According to DFT-PBEsol, Co2TlS2 (I4/mmm, no. 139) has a volume per atom of 17 Å³/atom. Experimentally, it has a volume of 18.13 Å³/atom (diffraction). According to rigid-ion Morse (force field), CuAlSn2O6 (R3, no. 146) has a Hill-averaged shear modulus GH of 67.83 GPa, a Young's modulus E in the Hill approximation of 178.8 GPa, an elastic stiffness coefficient c11 of 310.8 GPa, an elastic stiffness coefficient c12 of 107.6 GPa, an elastic stiffness coefficient c13 of 86.23 GPa and an elastic stiffness coefficient c33 of 293.3 GPa. At the DFT-r2SCAN level, Hg2SSe (P-4m2, no. 115) (+1% uniaxial deformation along [001]) shows an E_strain of 0.182 meV/atom and a uniaxial stress (tension positive) of 0.220 GPa. At the SevenNet-0 (machine-learned potential) level, HfZr3O8 (P-42m, no. 111) shows a formation energy from the elements of -3.4 eV/atom. According to DFT-PBEsol, NiFe (Pmmn) (+2% biaxial strain in the (001) plane, other dimensions held) has a magnetization M of 1.6 μ_B/atom. Measurements on unstrained Fe0.5Ni0.5 (alloy, Fm-3m) find a saturation moment per atom of 1.56 μB (single crystal, 300 K, disordered, volume magnetization). According to PET-MAD-S 1.6 (machine-learned potential), Hf3ZrN2 (Amm2, no. 38) (-1.2% uniaxial deformation along [001]) has a volume per atom of 15 Å³/atom. At the DFT-PBE level, SmSbTe (P4/nmm, no. 129) shows a formation energy from the elements of -1.0 eV/atom. At the SevenNet-l3i5+D3(BJ) (machine-learned potential) level, Rb2AuAlF6 (Fm-3m, no. 225) shows a formation energy from the elements of -2.7 eV/atom. According to rev-vdW-DF2, LaPd2P2 (I4/mmm, no. 139) ((001) plane strained biaxially by +3.6%, remaining dimensions unchanged) has an electronic DOS in a window of about ±0.2 eV centered on the Fermi energy of 0.312 states/eV per atom. At the rVV10 level, FeBN2 (P-6m2, no. 187) shows a D(EF) of 0.411 states/eV per atom and an average band velocity magnitude at EF of 3.273 10⁵ m/s. At the DFT-PBE level, AgAl3 (R-3m, no. 166) shows an average band velocity magnitude at EF of 10.05 10⁵ m/s, an intraband plasma frequency ωp (isotropic average) of 9.371 eV, a Drude plasma frequency for light polarized in the basal plane of 9.307 eV, a Drude plasma energy ħω_p along the c axis of 9.500 eV, a product of resistivity and electron mean free path, averaged over directions of 7.419 10⁻¹⁶ Ω m² and a (ρλ)_ab of 7.441 10⁻¹⁶ Ω m². According to PET-OMat-S+D3(BJ) (machine-learned potential), NaScTe2 (I4/mcm, no. 140) has a lowest zone-center optical phonon frequency (negative if imaginary) of 33.03 cm^-1. At the DFT (LDA) level, Sr2TiMnO6 (P4/mmm, no. 123) (strained +3% in shear between [110] and [001]) (remark: not the ground state) shows a magnetization M of 0.3 μ_B/atom. At the DFT-PBEsol level, ScZnInO4 (R3m, no. 160) shows a calculated direct gap Eg,dir of 1.795 eV. At the DFT-PBEsol level, CuAu-ordered InGaSb2 shows a volume per atom of 32 Å³/atom. According to HSE06@PBE, CsAg3O2 (P-3m1, no. 164) (-0.8% isotropic strain within the (0001) plane) has a calculated direct gap Eg,dir of 2.627 eV.